Within PET-MAD-S 1.6+D3(BJ) (machine-learned potential), MoWS₂Se₂ (space group No. 187) is found to have a bulk modulus of 60 GPa.
CrMo₂VN₄ (space group No. 164) was studied in MACE-MPA-0 (machine-learned potential), where its bulk modulus equals 395 GPa.
V₄CN₃ (space group No. 65) was studied in LDA, where its bulk modulus equals 345 GPa.
WTiSi₄ (space group No. 38) was studied in PET-MAD-S 1.6 (machine-learned potential), where its bulk modulus equals 159 GPa.
MoCr₃O₁₂ (space group No. 148) was studied in PET-OMAD-S (machine-learned potential), where its bulk modulus equals 53 GPa.
cubic ZrN was studied in PBE, where its bulk modulus equals 250 GPa. Experimentally, it has a bulk modulus of 248 GPa.
Within PET-MAD-S 1.6 (machine-learned potential), AlSc₃YN₅ (space group No. 160) is found to have a bulk modulus of 193 GPa.
Al₃NiRu (space group No. 107) was studied in SevenNet-l3i5 (machine-learned potential), where its bulk modulus equals 143 GPa.
Within LDA, MoTiS₄ (space group No. 187) is found to have a bulk modulus of 64 GPa.
Within LDA, diamond-cubic Ge is found to have a bulk modulus of 73 GPa. Experimentally, it has a bulk modulus of 77.8 GPa.
LiAuGa2 (space group Fm-3m) was studied in PBEsol, where its bulk modulus equals 82 GPa.
Zn₃GeSSe₂Te (space group No. 6) was studied in PET-OMAD-S (machine-learned potential), where its bulk modulus equals 51 GPa.